DFT results

Ni2LaSi2 (space group P4/nmm) by r2SCAN+rVV10 → electronic density of states near the Fermi level (within about 0.2 eV) 0.602 states/eV per atom
Au7Pd4 (space group P-1) by EAM (force field) (remark: without LO-TO splitting) → top zone-centre optical mode 156 1/cm
Sb2SSe2 (space group R3m), Cl substitutional on S (ClS), 1 of 7 replaced by r2SCAN+D3(BJ) → substitution energy E_sub -0.23 eV
Mn2Co (space group I41/amd), (001) surface, 20.8 Å film by PBEsol (remark: not the ground state; doubtful) → average nearest-neighbour interatomic distance 2.418 Å, film thickness (nucleus to nucleus) 19.54 Å, minimum nearest-neighbour distance 2.398 Å
Ni6Pt2Co3FeV4 (space group C2) by PBEsol → E_f -0.16 eV atom⁻¹
AgNiLa2 (space group P21/m), neutral Ag vacancy (VAg), relative to the pure elements, supercell of 32 atoms by HSE06 (remark: doubtful: it includes the strain energy of another functional's geometry) → E_form 0.75 eV
BiAgSr(001) surface (space group P4/nmm), d_slab = 7.5 Å by r²SCAN → electron affinity χ 2.32 eV
GaAl2N3 (space group P31m), (10-10) surface, 14.1 Å film by HSE06 → calculated smallest direct gap 3.975 eV [experimental value: GaAl2N3 (alloy, P63mc): band gap 4.87 eV (film, optical transmittance and reflectance)]
Pt2RhY (space group P4/mmm), neutral Y vacancy (VY), 32-atom supercell by r2SCAN+SOC → electronic density of states near the Fermi level (within about 0.4 eV) 0.881 states/eV per atom
ZnHgS2(11-20) surface (space group R3m), d_slab = 4.0 Å by LDA → electron affinity χ 3.94 eV
Ga3Pt3Mg(10-11) surface (space group R-3), d_slab = 11.0 Å by PET-OMAD-S (machine-learned potential) → surface energy 1.25 J/m²
copper(II) sulfate (CuSO4) (space group P-42c) by PBEsol → electronic density of states near the Fermi level (within about 0.4 eV) 0.497 states/eV per atom, spin polarization ratio near the Fermi energy -53.55 %, highest spin moment of any atom 0.583 μB [experimental value: CuSO4 (Pnma): ordered moment 1 μB (powder, for Cu, neutron diffraction)]
Cu2MoTi3 (space group P4/mmm) by LDA (remark: doubtful: it includes the strain energy of another functional's geometry) → E_f -0.11 eV atom⁻¹
TlLuS2(11-20) surface (space group R-3m), d_slab = 3.9 Å by GAM → electron affinity χ 3.11 eV
Zr4PtGa (space group I422), (100) surface, 6.7 Å film by HSE06 (remark: doubtful: it includes the strain energy of another functional's geometry) → surface energy 1.90 J/m²
AlPt2Mg (space group P4/mmm) by r²SCAN → electronic density of states near the Fermi level (within about 0.4 eV) 0.269 states/eV per atom
Al3Fe2 (space group I4/mmm), neutral Al antisite on the Fe site (AlFe), 25-atom supercell by r²SCAN → electronic density of states near the Fermi level (within about 0.4 eV) 0.462 states/eV per atom, spin polarization ratio near the Fermi energy -9.74 %, M_tot per cell 1.523 μB, highest spin moment of any atom 0.776 μB
AlPtFeHf(110) surface (space group F-43m), d_slab = 4.4 Å by HSE06 → electronic density of states near the Fermi level (within about 0.2 eV) 0.372 states/eV per atom, highest spin moment of any atom 2.804 μB
Al3Pt2Rh(110) surface (space group P4/mmm), d_slab = 8.2 Å by optB88-vdW → electron work function 4.84 eV
CoNi2Zn (space group R-3m), (10-10) surface, 4.3 Å film by r²SCAN → surface energy 1.95 J/m²
Ni2Pd2TiHf2Sb4 (space group P1), Cu substitutional on Ni (CuNi) (site 1 of 2), 1 of 6 replaced by PBEsol → electronic density of states near the Fermi level (within about 0.4 eV) 0.437 states/eV per atom
TiPt3Si6 (space group P3m1), (11-20) surface, 5.7 Å film by r²SCAN → surface energy 1.41 J/m²
NiYSiN, film with its surfaces parallel to the (100) planes, about 7 Å thick, orientation given in the ordered crystal's axes, with cobalt in place of the outermost nickel by LDA → electron work function 3.60 eV
Ti2TaO6(11-20) surface (space group P-31m), d_slab = 7.4 Å by HSE06 (remark: doubtful) → calculated band-gap energy 0.35 eV
WK3S4(001) surface (space group I-43m), d_slab = 11.4 Å by PBEsol (remark: doubtful) → electronic density of states near the Fermi level (within about 0.2 eV) 0.716 states/eV per atom
Al5Ti2Zr (space group I4/mmm), Ge substitutional on Al (GeAl) (next to 8 Al and 4 Zr), 1 of 25 replaced by HISS → electronic density of states near the Fermi level (within about 0.4 eV) 0.332 states/eV per atom
SnGaAg2Sr (space group Imm2) by HSE06 (remark: doubtful: it includes the strain energy of another functional's geometry) → E_f -0.34 eV atom⁻¹
CeLi2N2 (space group P-3m1), O substitutional on N (ON), 1 of 12 replaced by PBEsol → substitution energy E_sub -3.07 eV
Al3NiCeSi (space group Cm) by PBEsol → atomic volume 16.7 Å3/atom
PdCa3Ba, film with its surfaces parallel to the (10-10) planes, about 14 Å thick, orientation given in the ordered crystal's axes, with europium in place of the outermost barium by PBEsol → electron work function 2.78 eV
Ba3As (space group R-3m), (11-20) surface, 4.6 Å film by HSE06 (remark: doubtful: it includes the strain energy of another functional's geometry) → surface energy 0.38 J/m²
CuAg2Mg(110) surface (space group Fm-3m), d_slab = 4.4 Å by SOGGA (remark: doubtful: the k-mesh, or the interpolation on it, may be too coarse) → electron work function 4.14 eV